{"formula": "LaAgSeTe", "sg": "R-3m, no. 166", "xc": "SevenNet-0+D3(BJ) (machine-learned potential)", "remark": "without LO-TO splitting", "maximum zone-center phonon frequency (no LO-TO splitting) [cm⁻¹]": 158}
{"formula": "SrCuSF", "sg": "P4/nmm", "case": "(100) surface, 17.5 Å film", "experiment": "bulk SrCuSF (P4/nmm): band gap = 3.1 eV", "xc": "r2SCAN+D4", "calculated min. direct gap [eV]": 1.944}
{"formula": "Sc-Cu-Zn compound Sc₅CuZn₄", "sg": "P4/mmm, no. 123", "case": "(101) surface, slab thickness = 9.6 Å", "xc": "r²SCAN", "γ_surf [J/m2]": 1.67}
{"formula": "Ba2MgAu4Ge3", "sg": "C222", "case": "As substituting for Ge (5-fold site), 1 in 9", "xc": "PET-OMat-S (machine-learned potential)", "substitution energy [eV]": -0.30}
{"formula": "Cs2IrClBr5", "sg": "I4mm", "case": "Sb substituting for Ir, 1 in 4", "xc": "r²SCAN", "substitution energy [eV]": -1.48}
{"formula": "RaAs₂O₆ (10-11)", "sg": "P-31m, no. 162", "case": "slab thickness = 10.4 Å", "xc": "HISS+SOC", "valence band maximum below the vacuum level [eV]": 8.44}
{"formula": "Sc6Ru4CuAu", "sg": "I4/mmm", "xc": "SevenNet-0 (machine-learned potential)", "ΔE_f [eV atom⁻¹]": -0.63}
{"formula": "Ba2Pt6AlP", "sg": "R-3m", "case": "neutral Ba interstitial, 30-atom cell", "xc": "PBEsol", "average DOS within approximately ±0.4 eV of the Fermi level [states/eV per atom]": 0.350}
{"formula": "silver aluminum sulfide AgAlS₂", "sg": "P3m1, no. 156", "case": "mercury dopant on an aluminum site, substitution level 1/9", "experiment": "undoped AgAlS2 (chalcopyrite, I-42d): band gap = 3.13 eV", "xc": "TASK", "calculated widest gap in the density of states around E_F [eV]": 2.413, "calculated highest occupied to lowest unoccupied eigenvalue gap [eV]": 0.000}
{"formula": "SrNi3Si2", "sg": "P63/mmc", "case": "neutral Si vacancy, 36-atom cell", "xc": "r²SCAN", "mean radial displacement of the defect's first coordination shell (positive outward) [Å]": -0.072, "maximum change in position of a host atom [Å]": 0.428}
{"formula": "Ba₃SiI₂ (010)", "sg": "Fddd, no. 70", "case": "slab thickness = 10.4 Å", "xc": "PBEsol", "conduction band minimum below the vacuum level [eV]": 2.39}
{"formula": "ScNi2B2C", "sg": "I4/mmm", "case": "(100) surface, 6.7 Å film", "xc": "r2SCAN+rVV10", "average DOS within approximately ±0.2 eV of the Fermi level [states/eV per atom]": 0.540}
{"formula": "ScHfRhCo", "sg": "F-43m", "case": "(110) surface, 6.7 Å film", "xc": "optB86b-vdW", "magnetic moment [Bohr magnetons per atom]": 0.00}
{"formula": "Ti₅C₄N", "sg": "Immm, no. 71", "xc": "r²SCAN", "ΔE_f [eV atom⁻¹]": -1.26}
{"formula": "NiAsO₄", "sg": "I4₁md, no. 109", "xc": "PET-OMat-S (machine-learned potential)", "cell volume per atom [Å^3/atom]": 9.9}
{"formula": "palladium silver sulfide Pd₂AgS₃", "sg": "P-3m1, no. 164", "case": "chlorine dopant on a sulfur site, substitution level 1/18", "xc": "HSE06", "calculated widest gap in the density of states around E_F [eV]": 0.435, "calculated highest occupied to lowest unoccupied eigenvalue gap [eV]": 0.000}
{"formula": "Co-Pd-Ni compound Co₃PdNi₂", "sg": "P-6m2, no. 187", "case": "neutral cobalt antisite on the palladium site, periodic cell with 54 atoms", "xc": "BEEF-vdW", "average DOS within approximately ±0.4 eV of the Fermi level [states/eV per atom]": 1.151, "spin polarization P close to the Fermi level [%]": -73.50, "net magnetic moment of the simulation cell (spin only) [μ_B]": 61.65, "maximum local spin moment [μ_B]": 1.807}
{"formula": "Au-Ag compound AuAg₄", "sg": "I4/mmm, no. 139", "xc": "PBEsol", "lowest zone-centre optic mode frequency (negative when imaginary) [cm⁻¹]": 57.02}
{"formula": "BaInAuGe2", "sg": "I4mm", "case": "Bi substituting for Ge, 1 in 10", "xc": "HSE06", "average DOS within approximately ±0.4 eV of the Fermi level [states/eV per atom]": 0.305}
{"formula": "platinum tin antimonide Pt₉Sn₂Sb", "sg": "P4/mmm, no. 123", "case": "neutral tin interstitial, periodic cell with 24 atoms", "xc": "r²SCAN", "maximum change in position of a host atom [Å]": 1.174}
{"formula": "MnAl", "sg": "Pm-3m", "experiment": "MnAl (τ, P4/mmm): ordered moment = 1.94 μB (for Mn)", "xc": "HSE06", "average DOS within approximately ±0.4 eV of the Fermi level [states/eV per atom]": 0.331, "spin polarization P close to the Fermi level [%]": -56.42, "maximum local spin moment [μ_B]": 3.915}
{"formula": "Sc-V-Al compound ScV₄Al₈", "sg": "I4/mmm, no. 139", "case": "neutral scandium antisite on the vanadium site, periodic cell with 26 atoms", "xc": "r²SCAN", "remark": "doubtful", "mean radial displacement of the defect's first coordination shell (positive outward) [Å]": 0.101, "maximum change in position of a host atom [Å]": 0.152}
{"formula": "Er2Sn2O7", "sg": "Fd-3m", "case": "N substituting for O (next to 4 Er), 1 in 28", "xc": "r²SCAN", "net magnetic moment of the simulation cell (spin only) [μ_B]": 25, "maximum local spin moment [μ_B]": 2.951}
{"formula": "hafnium titanium nickel silicide Hf₂TiNi₄Si₄", "sg": "Immm, no. 71", "case": "silver dopant on a nickel site, substitution level 1/12", "xc": "rev-vdW-DF2", "average DOS within approximately ±0.4 eV of the Fermi level [states/eV per atom]": 0.448}